Simulation summary

MoSSe (P2<sub>1</sub>/m, monoclinic)
functional: rVV10
atomic volume: 20.2 A^3/atom

Mo<sub>3</sub>S<sub>3</sub>Se<sub>2</sub>Te (P3m1, trigonal), -0.8% axial strain in the [1-100] direction
functional: BEEF-vdW
atomic volume: 21.5 A^3/atom

HgNaCsS<sub>2</sub> (I-4m2, tetragonal)
functional: r2SCAN
remark: doubtful
average high-frequency dielectric constant: 5.144
directionally averaged long-wavelength refractive index: 2.268

Lu<sub>3</sub>AcO<sub>6</sub> (Cm, monoclinic)
functional: r2SCAN
remark: doubtful
electron band mass: 1.00 m₀

AlGa<sub>2</sub>InSb<sub>4</sub> (R3m, rhombohedral)
functional: r2SCAN+D3(BJ)-ATM
remark: doubtful: it includes the strain energy of another functional's geometry
E<sub>f</sub>: -0.20 eV per atom

ZnRh<sub>2</sub>Mo (I4/mmm, tetragonal)
functional: WC
E<sub>f</sub>: -0.22 eV per atom

Ag<sub>2</sub>RbF<sub>3</sub> (Immm, orthorhombic)
functional: PBEsol
atomic volume: 17.0 A^3/atom

rhombohedral graphite (carbon)
functional: rev-vdW-DF2
atomic volume: 8.7 A^3/atom
measured: volume 8.74 Å³/atom (diffraction)

NaMg2AlS4 (I-42m), +2.4% biaxial strain in the (100) plane
functional: PBEsol
frequency of the lowest Γ-point optical mode (negative values denote imaginary frequencies): 105.8 cm-1
average high-frequency dielectric constant: 4.109
directionally averaged long-wavelength refractive index: 2.027

SnCSi (P-3m1)
functional: MACE-MPA-0 (machine-learned potential)
atomic volume: 17.5 A^3/atom

ZnZrSb<sub>2</sub> (Amm2, orthorhombic)
functional: PBEsol
density of states within about 0.2 eV of the Fermi energy: 0.606 states/eV per atom
directionally averaged bare plasma frequency: 5.126 eV
mean ρ<sub>0</sub> × λ over crystal directions: 12.50 10⁻¹⁶ Ω m²

AuSrSb (P6<sub>3</sub>/mmc, hexagonal)
functional: optB88-vdW
frequency of the lowest Γ-point optical mode (negative values denote imaginary frequencies): 17.81 cm-1

Al<sub>2</sub>GaIn<sub>2</sub>Sb<sub>5</sub> (I-4m2, tetragonal)
functional: SevenNet-l3i5 (machine-learned potential)
atomic volume: 32.6 A^3/atom

CaAg2La (Fm-3m)
functional: r2SCAN+D4
atomic volume: 26.0 A^3/atom

platinum ditelluride (PtTe<sub>2</sub>) (Pnnm, orthorhombic)
functional: optB88-vdW
atomic volume: 27.6 A^3/atom
measured: PtTe2 (P-3m1): volume 24.43 Å³/atom (diffraction)

AuNi<sub>3</sub>Ca<sub>2</sub> (R-3m, rhombohedral)
functional: AM05
atomic volume: 16.2 A^3/atom

PdPt<sub>2</sub>Co (P-1, triclinic)
functional: LDA
net magnetic moment μ: 0.68 Bohr magnetons per atom

Mo<sub>4</sub>NbSi (Amm2, orthorhombic), +2% axial strain in the [001] direction
functional: HSE06
density of states within about 0.2 eV of the Fermi energy: 0.641 states/eV per atom
strain energy per atom: 5.118 meV atom⁻¹
σ (uniaxial, tension positive): 5.289 GPa

SnOsBe (I4mm, tetragonal)
functional: MACE-MPA-0 (machine-learned potential)
VRH shear modulus G: 91.07 GPa
Young's modulus E in the Hill approximation: 240.2 GPa
c<sub>11</sub>: 308.3 GPa
c<sub>12</sub>: 178.3 GPa
c<sub>13</sub>: 166.0 GPa
c<sub>33</sub>: 353.3 GPa

Ga<sub>3</sub>Ag<sub>2</sub>Ca (P6/mmm, hexagonal)
functional: PBEsol
atomic volume: 18.8 A^3/atom

Be2CdZn3Te6 (P3m1)
functional: PBEsol
remark: without LO-TO splitting
highest optical phonon frequency at Γ: 482 cm-1

hcp copper
functional: PBEsol
remark: without LO-TO splitting
highest optical phonon frequency at Γ: 260 cm-1

sulfur dioxide (SO<sub>2</sub>) (P1, triclinic), at 2 GPa
functional: HSE06+D3
cell length a: 3.784 Å
unit-cell parameter b: 4.746 Å
cell length c: 5.826 Å
mass density: 2.191 g/cc
average nearest-neighbour interatomic distance: 1.422 Å
shortest S–neighbor distance in the first coordination shell: 1.419 Å
measured: SO2 (phase not stated) at ambient pressure: density 1.928 g/cm³ (82 K)

GaIn<sub>2</sub>BAs<sub>4</sub> (Pmm2, orthorhombic)
functional: HSE06
atomic volume: 22.9 A^3/atom

Sc<sub>2</sub>O<sub>2</sub>Se (P-3m1, trigonal), -1% axial strain in the [0001] direction
functional: PBEsol
frequency of the lowest Γ-point optical mode (negative values denote imaginary frequencies): 154.6 cm-1

BiInRb<sub>2</sub>Br<sub>5</sub>Cl (P1, triclinic)
functional: HSE06
E<sub>f</sub>: -1.33 eV per atom

Mo<sub>2</sub>W<sub>4</sub>TiTa (P-4m2, tetragonal)
functional: r2SCAN+D3(BJ)
atomic volume: 15.8 A^3/atom

AuNa<sub>2</sub>RbO<sub>2</sub> (Pnnm, orthorhombic)
functional: PBEsol
E<sub>f</sub>: -1.07 eV per atom

ZnSr<sub>2</sub>O<sub>3</sub> (Pnma, orthorhombic)
functional: r2SCAN
cell length a: 7.222 Å
unit-cell parameter b: 3.485 Å
cell length c: 13.92 Å
mass density: 5.472 g/cc
average nearest-neighbour interatomic distance: 2.164 Å
shortest O–neighbor distance in the first coordination shell: 1.961 Å

Au<sub>2</sub>ScSb (I4/mmm, tetragonal)
functional: HSE06
remark: doubtful: it includes the strain energy of another functional's geometry
E<sub>f</sub>: -0.54 eV per atom

ScLiSe<sub>2</sub> (R-3m, rhombohedral)
functional: AM05
remark: without LO-TO splitting
highest optical phonon frequency at Γ: 313 cm-1

ZnRh<sub>2</sub>Co (P4/mmm, tetragonal)
functional: LDA
remark: doubtful: it includes the strain energy of another functional's geometry
E<sub>f</sub>: -0.06 eV per atom